Simulation summary

[PBE] WSiC2 in #156, boron dopant on a carbon site (next to 3 Si and 1 W), 1 in 16: average DOS within approximately ±0.4 eV of the Fermi level = 0.337 states/eV per atom
[PBE] pyrite FeS2 in Pa-3, (001) surface, 5.3 Å film (remark: doubtful): calculated smallest valence-to-conduction band gap at the same k-point = 0.536 eV
[PBEsol] ordered Ge0.25Si0.75 in #160, gallium dopant on a silicon site (next to 4 Si), under +1% of biaxial strain in the (0001) plane ({111} on the underlying cubic axes), 4.17% Ga: a-axis lattice constant = 3.927 Å, volume change per atom = 0.388 %
[PET-OMat-S (machine-learned potential)] ordered Hf0.75Zr0.25N (11-20) in #166, 6.4 Å film: E_surf = 2.25 J m⁻²
[rev-vdW-DF2] GeBiSbSe4 in #160, isolated sheet, 1 layer: average distance from each atom to its closest neighbor = 2.804 Å, vertical height h between the lowest and highest atoms = 10.60 Å, a-axis lattice constant = 4.029 Å
[PBE] InGa4AlN6 (010) in #8, 9.8 Å film: valence band maximum below the vacuum level = 6.02 eV
[LDA] Si2N2O in #36, neutral nitrogen vacancy, 30-atom cell: net magnetic moment of the simulation cell (spin only) = 1 Bohr magnetons, maximum local spin moment = 0.171 Bohr magnetons
[rev-vdW-DF2] Ge2Si (100) in #31, 7.8 Å film, hydrogen-capped (remark: doubtful: it includes the strain energy of another functional's geometry): surface energy γ relative to the bulk crystal and gas-phase H2 = 0.395 J m⁻²
[PET-OMat-S (machine-learned potential)] Sr2ZrTiO6 in #87: volume = 13.2 Å^3/atom
[r2SCAN+D3(BJ)-ATM] ordered HfS1.5Se0.5 in #156, neutral selenium vacancy, 24-atom cell, from the pure elements: E_form = 4.04 eV
[PBE] MoRuP in P-62m, (10-10) surface, 21.0 Å film: average distance from each atom to its closest neighbor = 2.354 Å, height difference between the highest and lowest nuclei in the film = 19.51 Å, minimum distance between any two atoms = 2.245 Å
[r²SCAN] galena (PbS) in Fm-3m: a-axis lattice constant = 5.979 Å, calculated density = 7.435 g/cm^3, average distance from each atom to its closest neighbor = 2.990 Å, average distance from S to its 6 nearest neighbors = 2.990 Å [measured: a = 5.94 Å (295 K, synchrotron X-ray powder diffraction), density 7.6 g/cm³ (cubic, 298 K)]
[PBE+D3] willemite-II Si3N4 in #220, neutral silicon vacancy, 28-atom cell: net magnetic moment of the simulation cell (spin only) = 4 Bohr magnetons, maximum local spin moment = 0.233 Bohr magnetons
[PBEsol] Sc3BIn in R-3m, N substituting for B, 1 in 7: substitutional energy = -4.28 eV
[PBEsol] In2S3 in R-3c, (0001) surface, 8.8 Å film: average distance from each atom to its closest neighbor = 2.572 Å, height difference between the highest and lowest nuclei in the film = 6.019 Å, minimum distance between any two atoms = 2.509 Å
[r²SCAN] zinc-blende AlAs in F-43m, (110) surface, 8.1 Å film: E_surf = 0.85 J m⁻²
[PBEsol] LaLuCO in #160, neutral lanthanum vacancy, 28-atom cell (remark: doubtful: the moment doesn't fit the electron count, so bands are partly filled on this k-mesh): net magnetic moment of the simulation cell (spin only) = 2.856 Bohr magnetons, maximum local spin moment = 0.239 Bohr magnetons
[PBEsol] AuSn3 (110) in #123, 6.3 Å film: average distance from each atom to its closest neighbor = 2.751 Å, height difference between the highest and lowest nuclei in the film = 4.082 Å, minimum distance between any two atoms = 2.659 Å
[PBE] ordered Cs0.5Li0.5Br (100) in #129, 10.5 Å film: CBM depth below vacuum = 1.76 eV
[PBEsol] Ta2Ga3 (100) in #83, 9.5 Å film: average distance from each atom to its closest neighbor = 2.679 Å, height difference between the highest and lowest nuclei in the film = 8.568 Å, minimum distance between any two atoms = 2.611 Å
[r2SCAN+D3(BJ)] beta-BiI, tellurium dopant on an iodine site (site 2 of 2), 1 in 12: a-axis lattice constant = 14.78 Å, lattice constant b = 4.381 Å, c = 10.56 Å, ⟨dNN⟩ (dopant site, 2-fold coordination) = 2.963 Å, volume change per atom = -1.975 %
[HSE06@PBE] ZrO2, (100) slab, about 8 Å thick, with S for the outermost O: valence band maximum below the vacuum level = 7.17 eV
[PBE] Ti2Ag in #139, neutral silver-on-titanium antisite defect, 27-atom cell: average DOS within approximately ±0.4 eV of the Fermi level = 0.847 states/eV per atom
[r²SCAN] Sc3Ga2AlN6 in Cm, C substituting for N (site 4 of 6), 1 in 18: net magnetic moment of the simulation cell (spin only) = 1 Bohr magnetons, maximum local spin moment = 0.370 Bohr magnetons